First-principles data

Task: estimate the G₀W₀@r²SCAN result for cristobalite-type BPO4 (I-4) (on the r2SCAN structure).
Answer: calculated bandgap 11.26 eV

Q: What does G₀W₀@r²SCAN give for epsilon-tellurium tetraiodide (r2SCAN+rVV10 optimized structure)?
A: The calculated smallest valence-to-conduction band separation at the same k-point is 2.67 eV.

Q: What does r²SCAN+rVV10 give for rhombohedral Bi (R-3m)?
A: The cohesive energy is 2.55 eV/atom.
Experiment gives Bi (R-3m) a cohesive energy of 2.15 eV per atom.

Q: What does PET-MAD (a learned potential that was trained on r²SCAN), at its own relaxed structure and not DFT's give for AlB2-type ScB2 (P6/mmm)?
A: The mean atomic volume is 10.0 Å^3/atom.
In the lab, it shows a volume of 10.08 Å³/atom (diffraction).

Task: estimate the r2SCAN meta-GGA result for neodymium tetraboride (P4/mbm).
Answer: lattice constant a 7.239 Å and cell length c 4.120 Å
Experimentally, it has a = 7.22, c = 4.102 Å.

Task: estimate the RPBE result for NaCl-type ytterbium arsenide.
Answer: modulus of elasticity in shear (isotropic) 26.0 GPa, polycrystalline Young's modulus E 66.9 GPa, isotropic transverse contraction ratio 0.286, stiffness matrix element C11 125 GPa, stiffness matrix element C12 15.7 GPa and stiffness matrix element C13 15.7 GPa
Measurements on it find a C11 of 250.5 GPa (NaCl structure, single crystal, Brillouin scattering) and a C12 of 147.8 GPa (NaCl structure, single crystal, Brillouin scattering).

Task: estimate the PET-OMat (a learned potential that was trained on PBE), at its own relaxed structure and not DFT's result for L12 Rh3Ta (Pm-3m).
Answer: E_form -0.61 eV/atom

Q: What does CAM-B3LYP give for Bi2Cl8Hg3S2 (C2/m) (r2SCAN+rVV10 optimized structure)?
A: The calculated bandgap is 6.78 eV.
As measured, Bi2Cl8Hg3S2 (C2/m) has a band gap of 3.26 eV (optical measurement).

Task: estimate the DD-RSH-CAM with spin-orbit coupling result for zinc tungstate (P2/c) (structure from r2SCAN relaxation).
Answer: calculated smallest valence-to-conduction band separation at the same k-point 5.50 eV

Task: estimate the DFT-LDA result for barium manganese arsenide (I4/mmm).
Answer: longitudinal sound speed cl 4.57 km/s, transverse sound velocity vt 2.45 km/s and Debye temperature TD 302 K
Measurements on it find a Debye temperature of 246 K (tetragonal ThCr2Si2-type, calorimetric, low-temperature heat capacity).

Task: estimate the r²SCANh result for osmium digermanide (C2/m).
Answer: calculated bandgap 0.31 eV

Task: estimate the BEEF-vdW result for cubic rubidium hexaiodotellurate.
Answer: mean atomic volume 48.3 Å^3/atom

Q: What does AM05 give for scheelite-type calcium molybdate (I41/a)?
A: The stiffness matrix element C33 is 117 GPa, the stiffness matrix element C44 is 30.8 GPa and the stiffness matrix element C66 is 38.0 GPa.
Experiment gives it a C33 of 126.5 GPa (single crystal), a C44 of 36.9 GPa (single crystal, 293 K) and a C66 of 45 GPa (tetragonal 4/m, single crystal).

Q: What does r²SCANh give for antifluorite potassium sulfide?
A: The calculated smallest valence-to-conduction band separation at the same k-point is 3.50 eV.

Task: estimate the BEEF-vdW result for rock-salt vanadium monoxide (Fm-3m) (remark: in its own antiferromagnetic order).
Answer: total magnetic moment per atom 0.00 Bohr magnetons per atom

Task: estimate the vdW-DF2 result for AgTaO3 (R3c).
Answer: calculated bandgap 2.15 eV

Task: estimate the optB86b-vdW result for gadolinium arsenide (Fm-3m).
Answer: E_form -1.59 eV/atom
Measurements on it find a formation enthalpy of -74.4 kcal/mol (NaCl structure).

Task: estimate the r²SCAN+D3 result for MoF5 (C2/m) (remark: D3 may have made this false).
Answer: total magnetic moment per atom 0.00 Bohr magnetons per atom

Q: What does r²SCANh give for antifluorite beryllium carbide?
A: The stiffness matrix element C33 is 616 GPa, the stiffness matrix element C44 is 216 GPa and the stiffness matrix element C66 is 216 GPa.

Task: estimate the HSE06 hybrid DFT result for dicopper tin trisulfide (Cc) (structure from r2SCAN relaxation).
Answer: calculated bandgap 0.57 eV

Task: estimate the vdW-DF-cx result for Ca3Cr2O12Si3 (Ia-3d) (remark: in its own antiferromagnetic order).
Answer: total magnetic moment per atom 0.00 Bohr magnetons per atom

Task: estimate the SCAN result for aluminum oxychloride (Pmmn).
Answer: mean atomic volume 15.1 Å^3/atom
Experiment gives it a volume of 16.71 Å³/atom (diffraction).

Q: What does HSEsol give for orthorhombic lanthanum ferrite (Pnma)?
A: The E_form is -2.81 eV/atom.
When it is measured, the formation enthalpy is -1351 kJ/mol, or -2.801 eV/atom (compiled experimental thermochemistry).

Task: estimate the DFT (PBE) result for C1b MnPtSn.
Answer: spin moment per Mn atom 3.74 μB
Experimentally, it has an ordered moment of 3.52 μB (cubic half-Heusler, for Mn, 2 K, powder neutron diffraction).

Q: What does HSE06 hybrid DFT give for PdZr (Cmcm)?
A: The E_form is -0.76 eV/atom.
When PdZr (Cm) is measured, the formation enthalpy is -122.6 kJ/mol (high-temperature mixing calorimetry at 1400 K).

Task: estimate the HSEsol result for perovskite potassium copper fluoride (I4/mcm) (remark: the highest of several in any direction).
Answer: ωLO(q → 0) 570 cm⁻¹

Task: estimate the r2SCAN meta-GGA result for Au2Ge2La (I4/mmm).
Answer: mean atomic volume 21.0 Å^3/atom

Q: What does evGW0 give for cadmium chloride (R-3m) (r2SCAN+rVV10 optimized structure)?
A: The calculated smallest valence-to-conduction band separation at the same k-point is 6.41 eV.
Measurements on CdCl2 (R-3m) find a band gap of 6.4 eV (single crystal, near-normal-incidence reflectance).

Task: estimate the MS2 result for zircon-type ytterbium phosphate.
Answer: E_form -2.92 eV/atom
Experiment gives YbPO4 (I41/amd) a formation enthalpy of -1937 kJ/mol (powder, 298 K, oxide-melt drop solution calorimetry).

Task: estimate the MS2 result for Ba4O10Ru3 (Cmce).
Answer: mean atomic volume 14.7 Å^3/atom

Q: What does vdW-DF2 give for delafossite CoPdO2 (R-3m)?
A: The stiffness matrix element C33 is 435 GPa, the stiffness matrix element C44 is 54.3 GPa and the stiffness matrix element C66 is 85.7 GPa.

Q: What does r²SCAN+rVV10 give for cerium(III) oxide (P-3m1)?
A: The mean atomic volume is 15.5 Å^3/atom.
In the lab, Ce2O3 (P321) shows a volume of 15.80 Å³/atom (diffraction).